Computed values

RbPrS2 (R-3m) by PBEsol+U+SOC -> largest on-site spin moment 1.868 μB, highest atom-resolved orbital moment mL in absolute value 1.126 μB
Al7As4Sb3 (R3), +0.8% uniaxial strain along [0001] by PBEsol -> average volume per atom 26 Å³/atom
LaTaN2O (Fmmm), -1.5% uniaxial strain along [100] by r²SCAN -> cell length a 7.797 Å, b 8.059 Å, c lattice constant 8.298 Å, theoretical density 9.271 g/cm3, average distance from each atom to its closest neighbor 2.139 Å, minimum first-shell distance around O 2.015 Å
trigonal Rh2In3 (No. 164) by RPA@r²SCAN -> formation energy per atom -0.4 eV atom⁻¹
trigonal In6P4AsSb (No. 156), -1% (0001) biaxial strain by PBEsol -> average volume per atom 27 Å³/atom
TaCo3 (I4/mmm), on the lattice of TaIr3 by MACE-MPA-0 (machine-learned potential) -> K0 74 GPa
tetragonal MgCoAgIn (No. 111) by MACE-MPA-0 (machine-learned potential) -> stiffness matrix element C44 56.51 GPa, Voigt-Reuss-Hill Poisson ratio ν_VRH 0.339, longitudinal wave speed cL in a polycrystal 4.073 km s⁻¹, S-wave velocity of the polycrystalline material 2.010 km s⁻¹, elastic-constant Debye temperature TD 261.8 K
trigonal Mg4Cd4S7Se (No. 156) by Hartree-Fock -> computed Eg 9.2 eV
orthorhombic LiMgCu12Al2 (No. 44), -0.8% (010) biaxial strain by r²SCAN -> maximum first-shell bond length around lithium 2.582 Å, strain component in the direction normal to (010) 0.395 %
monoclinic Ba3SrAu2O (No. 12), +0.5% uniaxial strain parallel to [010] by MACE-MPA-0 (machine-learned potential) -> strain energy per atom 0.098 meV/atom, longitudinal stress in uniaxial tension (+) or compression (−) 0.190 GPa
rhombohedral PdAu6 (No. 166) by r²SCAN -> cell length a 4.602 Å, c lattice constant 19.76 Å, theoretical density 17.71 g/cm3, average distance from each atom to its closest neighbor 2.796 Å
monoclinic Mg4CdHgS6 (No. 10) by SCAN -> directionally averaged hole effective mass (harmonic mean) 0.637 m0
cubic BaSrLiRuO6 (No. 216) by MACE-MPA-0 (machine-learned potential) -> average volume per atom 13 Å³/atom
rhombohedral Mn5CoNi (No. 160), +1% (0001) biaxial strain by HSE06 -> average volume per atom 10 Å³/atom
orthorhombic SiSSe (No. 46) by DSH+SOC -> computed Eg 4.1 eV
trigonal InB2N2Sb (No. 156) by RPA@r²SCAN -> formation energy per atom 0.4 eV atom⁻¹
TiV4Mo (Cmmm) by r²SCAN+rVV10 -> density of states N(E) averaged over approximately EF ± 0.2 eV 1.195 states/eV per atom
GeSe2 (Pbcn) by PBEsol -> theoretical density 5.636 g/cm3, average distance from each atom to its closest neighbor 2.524 Å, cell length a 5.694 Å, b 6.661 Å, c lattice constant 7.164 Å, average distance from the Se site to its 3 nearest neighbors 2.642 Å; vs expt.: GeSe2 (orthorhombic): density 4.345 g/cm³
NiSn (Pm-3m) by PBEsol -> average volume per atom 16 Å³/atom; vs expt.: NiSn (P63/mmc): volume 18.18 Å³/atom (diffraction)
Au2SiTe3 (Cm) by PBEsol -> average volume per atom 29 Å³/atom
monoclinic Rb3KCu2Sb2 (No. 6) by HSE06 -> computed Eg^dir 1.852 eV
orthorhombic Ba4Zn3Al (No. 25) by r²SCAN -> average volume per atom 35 Å³/atom
orthorhombic Pd2CuSb (No. 71) by PET-OMat-S (machine-learned potential) (remark: doubtful) -> formation energy per atom -0.3 eV atom⁻¹
trigonal NaYZn2Ga2 (No. 164) by r²SCAN -> theoretical density 5.191 g/cm3, average distance from each atom to its closest neighbor 2.755 Å, cell length a 4.450 Å, c lattice constant 7.127 Å, average distance from the Na site to its 14 nearest neighbors 3.296 Å
tetragonal Mo2FeB2 (No. 127) by PBEsol+DMFT -> highest long-lived on-site d-electron moment in the paramagnetic (PM) phase 1.602 μB, max. d-shell μ_inst 2.203 μB
trigonal FeCo9Pd2 (No. 156) by PBEsol -> stiffness matrix element C13 131.2 GPa, stiffness matrix element C33 408.1 GPa, stiffness matrix element C44 57.36 GPa, largest on-site spin moment 2.641 μB, Voigt-Reuss-Hill Poisson ratio ν_VRH 0.338, longitudinal wave speed cL in a polycrystal 5.886 km s⁻¹
rhombohedral NaCl3 (No. 166) by PBEsol (remark: doubtful) -> directionally averaged hole effective mass (harmonic mean) 2.338 m0
ZrTi3O8 (Pm), +2.4% uniaxial strain along [010] by WC (remark: doubtful) -> effective mass of electrons 3.53 m0
trigonal CsRbSnF6 (No. 149) by PBEsol+D3(BJ) (remark: doubtful: it relaxed to a cell whose proportions differ from the given one's by over 8%) -> directionally averaged hole effective mass (harmonic mean) 3.008 m0
CrOCl, sheet, +0.5% uniaxial strain in its plane, at right angles to a shortest lattice vector by r²SCAN -> computed Eg 1.5 eV
tetragonal Mo4CrMn3 (No. 123), +3% (001) biaxial strain by r²SCAN (remark: doubtful) -> density of states N(E) averaged over approximately EF ± 0.2 eV 0.907 states/eV per atom, spin polarization near EF 41.73 %, largest on-site spin moment 2.923 μB, strain energy per atom 16.59 meV/atom, mean in-plane normal stress in the tension-positive convention 6.470 GPa
cubic Mo6NiGa (No. 200) by HSE06 -> density of states N(E) averaged over approximately EF ± 0.2 eV 0.415 states/eV per atom